Calculated properties

crystal & symmetry & case & functional & result & lab value \\
\hline
Ge$_2$Zn$_3$As$_2$O$_2$ & I4/mmm & - & SevenNet-0 (machine-learned potential) & V/N 16.4 Å3/atom & - \\
ordered Ge$_{0.125}$Si$_{0.875}$ & Pm & with the lattice vectors of PbSi$_7$ & GFN1-xTB (tight binding) & G$_{Hill}$ 38.66 GPa; modulus of elasticity (Hill average) 86.29 GPa; Hill-averaged Poisson ratio 0.116; longitudinal sound velocity v$_l$ (polycrystalline) 6.189 km/s; transverse wave speed c$_T$ in a polycrystalline solid 4.079 km/s & - \\
InS & P$\bar{6}$m2 & at a pressure of 1.5 GPa & r2SCAN+rVV10 & computed E$_g$^dir 1.193 eV & InS (Pnnm) at ambient pressure: smallest direct gap 2.45 eV (single crystal, 290 K, electroreflectance) \\
ordered Hf$_{0.25}$Zr$_{0.75}$Se$_2$ & Pm & - & PBEsol & formation enthalpy -1.30 eV per atom & - \\